Computed values

Q: What does r²SCAN give for intermetallic K4CdBi2 [R-3m] (remark: doubtful)?
A: The hole mass (harmonic mean over directions) is 1.365 m_e.

Task: estimate the DFT-LDA result for Mg2ScAg [P4/mmm].
Answer: density of states within about 0.4 eV of the Fermi level 0.744 states/eV per atom

Q: What does GGA-PBEsol give for intermetallic Rh2PdAl [I4/mmm] (keeping the Rh2PdSn lattice)?
A: The phonon-limited resistivity at 300 K is 73 μΩ cm.

Q: What does r²SCAN+rVV10 give for the iron gold fluoride FeAuF6 [R-3]?
A: The formation energy is -1.8 eV/atom.

Task: estimate the rVV10 result for Rb2PbCd2Se4 [C2/m].
Answer: mean electron effective mass 0.43 m_e

Q: What does HSE give for the lutetium tantalum niobium oxide Lu2TaNbO8 [P2]?
A: The calculated band gap is 5.2 eV.

Q: What does vdW-DF2 give for In4P2AsSb [P3m1] (-2% (0001) biaxial strain)?
A: The lowest optical phonon at the zone centre (negative if imaginary) is 26.88 cm⁻¹.

Task: estimate the r²SCAN result for Ga8NP7 [P-4m2].
Answer: volume 19 Å³/atom

Q: What does HSEsol give for intermetallic YScCu2 [P4/mmm]?
A: The calculated band gap is 0.0 eV.

Q: What does PET-OMat-S (machine-learned potential) give for intermetallic Nb3W4Mo [P4/mmm] (remark: without LO-TO splitting)?
A: The highest zone-center phonon frequency is 264 cm-1.

Q: What does r²SCAN give for CuGeP2 [I-42d]?
A: The phonon-limited resistivity at 300 K is 31 μΩ cm.

Q: What does r²SCAN+D3(BJ)-ATM give for elpasolite K2LiAlH6 (+0.8% (001) biaxial strain)?
A: The static dielectric constant is 9.

Task: estimate the r²SCAN result for Bi2S2Se [Immm].
Answer: hole mass (harmonic mean over directions) 0.257 m_e

Q: What does r²SCAN give for the strontium calcium nitride SrCaN4 [C2] (uniaxial strain ∥ [010]: +2%)?
A: The lowest optical phonon at the zone centre (negative if imaginary) is 143.0 cm⁻¹.

Q: What does G0W0+BSE give for SiO2 (silica) [P6322] ([11-20]–[1-100] shear strain: +1.12%)?
A: The binding energy of the lowest direct exciton is 1.472 eV and the refractive index at 589 nm with excitons is 1.488.
In the lab, unstrained SiO2 (amorphous) shows a refractive index of 1.458 (visible). In the lab, unstrained SiO2 (α-quartz, P3121) shows an exciton binding energy of 0.6 eV (single crystal, approximate, absorption edge minus first exciton peak).

Q: What does GGA-PBEsol give for SrTiN2 [P4/nmm]?
A: The lowest optical phonon at the zone centre (negative if imaginary) is 112.0 cm⁻¹, the mean lattice thermal conductivity at 300 K is 10.17 W/(m K), the lattice thermal conductivity across the c axis at 300 K is 10.60 W/(m K), the lattice thermal conductivity along the c axis at 300 K is 9.304 W/(m K) and the mean lattice thermal conductivity at 300 K with a single isotope of each element is 10.24 W/(m K).

Task: estimate the AM05 result for intermetallic MgTiGa2 [P4/mmm].
Answer: volume 16 Å³/atom

Task: estimate the GGA-PBEsol result for intermetallic SrCa3Hg8 [Cm].
Answer: formation energy -0.6 eV/atom

Q: What does r²SCAN give for In7P6Sb [R3m] (+3% shear strain between [1-100] and [11-20])?
A: The energy relative to the unstrained cell is 2.405 meV/atom and the shear stress is 1.000 GPa.

Q: What does MACE-MPA-0 (machine-learned potential) give for intermetallic YNiRh [P-6m2]?
A: The lowest optical phonon at the zone centre (negative if imaginary) is 125.3 cm⁻¹.

Task: estimate the HSE result for Cd2MgS2Te [Imm2].
Answer: mean electron effective mass 0.18 m_e

Task: estimate the GGA-PBEsol result for CuTl2PS2 [I-4m2] (remark: without LO-TO splitting).
Answer: highest zone-center phonon frequency 282 cm-1

Task: estimate the PET-OMat-S (machine-learned potential) result for La2CuSbS5 [Ima2] (remark: without LO-TO splitting).
Answer: highest zone-center phonon frequency 339 cm-1

Task: estimate the GGA-PBEsol result for TaAs (tantalum arsenide) [R3m].
Answer: calculated band gap 0.0 eV

Task: estimate the LC-ωPBE+SOC result for BaSrBiTaO6 [Cm].
Answer: calculated band gap 8.0 eV

Task: estimate the GGA-PBEsol result for intermetallic Sc4MgAg [P4/mmm] (remark: doubtful).
Answer: phonon-limited resistivity at 300 K 95 μΩ cm

Task: estimate the evGW0@r²SCAN result for Al4C2SSe [I-4].
Answer: calculated smallest direct gap 2.574 eV

Q: What does r²SCAN give for Mg3NF3 [Pm-3m]?
A: The lattice constant a is 4.193 Å, the density is 3.243 g/cm³ and the mean distance to the nearest neighbour is 2.096 Å.
As measured, it has a = 4.216 Å (diffraction) and a density of 3.18 g/cm³ (cubic, X-ray density, powder X-ray diffraction).

Q: What does PET-OMat-S (machine-learned potential) give for Ga5PAs2Sb2 [Imm2]?
A: The shear modulus (Hill average) is 35.71 GPa, the Young's modulus (Hill average) is 87.84 GPa, the Poisson's ratio (Hill average) is 0.230, the Vickers hardness (empirical estimate) is 5.393 GPa, the longitudinal speed of sound in a polycrystal is 4.498 km/s and the transverse speed of sound in a polycrystal is 2.664 km/s.

Q: What does rSCAN give for Se5S3 [P1] (remark: doubtful: it includes the strain energy of another functional's geometry)?
A: The energy of mixing from S and Se in the C2221 structure is 22.39 meV/atom.

Task: estimate the GGA-PBEsol result for Mg2ZnCd2S5 [Imm2].
Answer: bulk modulus 63 GPa

Q: What does HSE give for intermetallic NbPt [P4/nmm]?
A: The formation energy is -0.5 eV/atom.